Computed values

[RPBE] KNb3O8 in Cmcm: enthalpy of formation = -2.51 eV atom⁻¹
[LDA] spinel CdCr2S4 (remark: of the electrons alone, at long wavelengths): index of refraction = 3.59, birefringence = 0.000 [experimental value: refractive index 2.97 (spinel, at 1500 nm, 298 K, ellipsometry)]
[RPBE] Hf2InC MAX phase in P63/mmc: sound velocity, longitudinal = 4.68 km/s, shear sound velocity = 2.85 km/s, Debye temperature = 355 K [experimental value: Debye temperature 330 K (211 MAX phase, calorimetric)]
[r2SCAN+D3] hexagonal SZn: enthalpy of formation = -0.97 eV atom⁻¹ [experimental value: SZn (zincblende, F-43m): formation enthalpy -206 kJ/mol (298.15 K)]
[optB88-vdW] galenobismutite (Bi2PbS4): a-axis lattice constant = 11.842 Å, unit-cell parameter b = 4.114 Å, unit-cell edge length c = 14.677 Å [experimental value: a = 11.742, b = 4.081, c = 14.522 Å (diffraction, on the paper's own axes)]
[SCAN] C6Cr23 in Fm-3m: a-axis lattice constant = 10.594 Å [experimental value: a = 10.66 Å (face-centred cubic)]
[rVV10] rocksalt CaS in Fm-3m: enthalpy of formation = -2.30 eV atom⁻¹ [experimental value: formation enthalpy -480 kJ/mol (298 K)]
[HSE06] cristobalite-like BO4P: mean atomic volume = 10.7 Å³ per atom [experimental value: volume 10.38 Å³/atom (diffraction)]
[BLYP] O3Pb2 in P2_1/c: enthalpy of formation = -0.98 eV atom⁻¹ [experimental value: formation enthalpy -491.7 kJ/mol (298 K)]
[HSE06] dolomite C2CaMgO6: mean atomic volume = 10.7 Å³ per atom [experimental value: volume 10.67 Å³/atom (297 K, diffraction)]
[HSE06+D3] BrNaO3 in P2_13: static dielectric constant κ = 5.6 [experimental value: static permittivity 5.7 (298 K, unclamped, at 1 kHz)]
[PBE+D3] CsCl-type AlRu: mean atomic volume = 13.1 Å³ per atom [experimental value: volume 13.39 Å³/atom (diffraction)]
[r2SCAN+rVV10] MoO4Zn in P-1: mean atomic volume = 14.1 Å³ per atom [experimental value: volume 14.27 Å³/atom (diffraction)]
[LAK] CdCsTe3Tm in Cmcm: a-axis lattice constant = 4.573 Å, unit-cell parameter b = 17.178 Å, unit-cell edge length c = 11.978 Å [experimental value: a = 4.457, b = 16.824, c = 11.696 Å (293 K, diffraction, on the paper's own axes)]
[r2SCAN+D4] crocoite (CrO4Pb): enthalpy of formation = -1.81 eV atom⁻¹ [experimental value: formation enthalpy -931 kJ/mol (298 K)]
[revPBE] Bi2Cl3Cs3I6 in P-3m1 (remark: it relaxed far from the starting structure): a-axis lattice constant = 8.651 Å, unit-cell edge length c = 11.462 Å [experimental value: a = 8.244, c = 10.034 Å (trigonal layered <111> halide perovskite, 300 K, synchrotron powder XRD refinement)]
[PBE0] InMnNi2 in Fm-3m: mean atomic volume = 14.3 Å³ per atom [experimental value: volume 13.96 Å³/atom (diffraction)]
[PBEsol] BIn2O12P3 in P6_3/m: a-axis lattice constant = 8.223 Å, unit-cell edge length c = 7.805 Å [experimental value: a = 8.17, c = 7.737 Å (293 K, diffraction)]
[r2SCAN] AlNdO3 perovskite in R-3c: clamped-ion dielectric permittivity ε(∞) = 4.23
[r2SCAN+D3] B10Ba2O17 in P-1: a-axis lattice constant = 6.705 Å, unit-cell parameter b = 9.817 Å, unit-cell edge length c = 9.968 Å, α = 77.09 deg, ∠(a, c) = 83.46 deg, γ = 73.69 deg
[PBE0] Mn5Si3O12 in Ia-3d: mean atomic volume = 10.3 Å³ per atom [experimental value: volume 10.40 Å³/atom (diffraction)]
[r2SCAN+D3] orthorhombic I in Cmce: mean atomic volume = 41.6 Å³ per atom [experimental value: volume 42.63 Å³/atom (diffraction)]
[HSE06+D3] NbF5 in C2/m: enthalpy of formation = -3.15 eV atom⁻¹ [experimental value: formation enthalpy -1810 kJ/mol (298 K)]
[HSE06] Sn2Ta2O7 in Fd-3m: mean atomic volume = 13.6 Å³ per atom [experimental value: volume 13.08 Å³/atom (diffraction)]